First-principles data

Calculations on Si2GeSn (Pmm2) (+2.25% biaxial strain in the (001) plane, other dimensions held) with LDA yield an E(ε) − E(0) of 11.74 meV atom⁻¹ and a mean in-plane stress σ_∥ (positive = tensile) of 3.432 GPa.

With r²SCAN, we obtain for alpha-Ta₂C (P3̄m1, #164) (-3.6% (0001) biaxial strain, out-of-plane dimension fixed) a mean density of states in a window of roughly ±0.2 eV centred on E_F of 0.211 states/eV per atom, a ħω_p (directional average) of 4.047 eV, an intraband plasma frequency ω_p (E ∥ ab) of 3.996 eV, a c-axis unscreened plasma energy of 4.147 eV, an orientation-averaged ρλ product of 20.38 10⁻¹⁶ Ω m² and a resistivity–mean free path product in the basal plane of 20.71 10⁻¹⁶ Ω m².

Calculations on C1 N1 Na1 O1 (R3m, #160) (+2.4% isotropic strain within the (0001) plane) with r²SCAN yield a (0001) out-of-plane strain of -1.145 %.

Calculations on Ge1 Mg1 N2 (P3m1, #156) (+0.75% isotropic strain within the (0001) plane) with SevenNet-l3i5 (machine-learned potential) yield an average volume per atom of 12.4 Å^3/atom.

With HSE06@PBE, we obtain for CaC₂-I (I4/mmm, #139) a calculated lowest direct bandgap of 3.766 eV.

With GGA-PBE, we obtain for F1 Li1 a polycrystalline P-wave velocity of 7.111 km s⁻¹, a transverse sound velocity v_t of the polycrystalline aggregate of 4.269 km s⁻¹ and a Θ_D (elastic) of 691.8 K. Experiment gives it a longitudinal speed of sound of 7.144 km/s (rock salt, 295 K, adiabatic, Hill average from single-crystal constants, ultrasonic pulse), a transverse speed of sound of 4.29 km/s (298 K) and a Debye temperature of 701 K (300 K, from elastic constants, elastic origin inferred).

With PET-MAD-S 1.6 (machine-learned potential), we obtain for Ru1 Ti1 (Pm3̄m, #221) (keeping the RuAl lattice) a polycrystalline P-wave velocity of 6.804 km s⁻¹, a transverse sound velocity v_t of the polycrystalline aggregate of 3.756 km s⁻¹ and a Θ_D (elastic) of 526.8 K.

With GGA-PBEsol, we obtain for K4 Se1 Te1 (P4/mmm, #123) a mass density of 2.482 g/cm³, a mean distance to the closest neighbouring atom of 3.368 Å, a mean separation ⟨d⟩ between tellurium and its 8 closest neighbors of 3.459 Å and a mean separation ⟨d⟩ between selenium and its 8 closest neighbors of 3.350 Å.